First-principles data

When Ga5Ge2Bi (C2/m, no. 12) is calculated with r²SCAN, the E_f is 0.1 eV/atom.
When CuNbO3(CO2) (P-1) (no spin) is calculated with r2SCAN+rVV10, the atomic volume is 14 Å3/atom.
When Ga2SiS5 (P21, no. 4) is calculated with r2SCAN+rVV10, the mass density is 3.19 g/cc, the signed distance to the hull of all other phases (positive above) is 26 meV per atom and the cohesion energy is 4.05 eV/atom.
We ran r²SCAN on CrNb11N6 (Cm, no. 8) and found that its E_f is -1.0 eV/atom.
When SrMoSiO6 (P2/c, no. 13) is calculated with r²SCAN, the calculated smallest valence-to-conduction band separation at the same k-point is 4.18 eV.
When Tl2InTaS5 (P-1, no. 2) is calculated with r²SCAN, the atomic volume is 28 Å3/atom.
When BaMgSe2 (Pnma) is calculated with r2SCAN+rVV10, the shear elastic modulus is 25 GPa and the Young's modulus is 63 GPa.
When Sc16IrZnGa6Al8 (Fm-3m, no. 225) is calculated with r²SCAN, the bulk modulus B0 is 85 GPa.
When TaSiN2H (P3m1, no. 156) is calculated with r2SCAN+rVV10, the mass density is 7.41 g/cc, the signed distance to the hull of all other phases (positive above) is 215 meV per atom and the cohesion energy is 5.87 eV/atom.
We ran r2SCAN+rVV10 on Mg2HfAs (P3, no. 143) and found that its magnetization M is 0.0 μB/atom.
When GdCu3O3 (P2/c, no. 13) is calculated with r²SCAN, the E_f is -1.6 eV/atom.
We ran r²SCAN on the (11-2) face of CuAs2 (P21/c, no. 14) and found that its surface energy per unit area is 0.6 J/m2.
When SrCoMnN2 (P1, no. 1) is calculated with r²SCAN, the mass density is 5.49 g/cc, the signed distance to the hull of all other phases (positive above) is 124 meV per atom, the cohesion energy is 4.41 eV/atom and the electronic DOS g(EF) is 0.27 per eV per atom.
We ran r2SCAN+U+rVV10 on FeNb2O7 (P-1, no. 2) and found that its mass density is 5.07 g/cc and its signed distance to the hull of all other phases (positive above) is 51 meV per atom.
Measurements on ReB2 (P63/mmc) find a shear modulus of 276 GPa (polycrystal, 300 K, resonant ultrasound spectroscopy) and a Young's modulus of 642 GPa (polycrystal, 300 K, resonant ultrasound spectroscopy). When ReB2 (R-3m, no. 166) is calculated with r²SCAN, the shear elastic modulus is 291.9 GPa and the Young's modulus is 686 GPa.
We ran r²SCAN on VW (Fd-3m, no. 227) and found that its E_f is -0.1 eV/atom.
When LiAlGe2As4 (I-4, no. 82) (light: sun, lifetime: 1, gap: HSE06, bands: semilocal) is calculated with HSE06, with r2SCAN's spin-orbit correction, the calculated absorber band gap in the cell is 1.24 eV.
When V3W2B4C3 (P-6m2, no. 187) is calculated with r²SCAN, the bulk modulus B0 is 331 GPa.
When InSnGeN3 (Pmn21) (no spin) is calculated with r2SCAN+rVV10, the calculated band gap Eg is 1.3 eV.
When Ge2SiS6 (Fdd2, no. 43) is calculated with r2SCAN+rVV10, the mass density is 2.96 g/cc, the signed distance to the hull of all other phases (positive above) is 0 meV per atom and the cohesion energy is 4.01 eV/atom.
When CuSc2O4 (P21/m, no. 11) is calculated with r²SCAN, the largest atom-resolved magnetic moment is 0.64 Bohr magnetons, the magnetization is 0.00 T and the energy change from FM to the most stable non-FM ordering is -15 meV per magnetic atom.
We ran r2SCAN+U on FeMoF6 (P2/c, no. 13) and found that its E_f is -2.7 eV/atom.
When LiCo3C (Pm-3m, no. 221) is calculated with GGA-PBEsol, the E_f is 0.0 eV/atom.
We ran r²SCAN on VCrB2 (Amm2, no. 38) and found that its shear elastic modulus is 236.9 GPa and its Young's modulus is 564 GPa.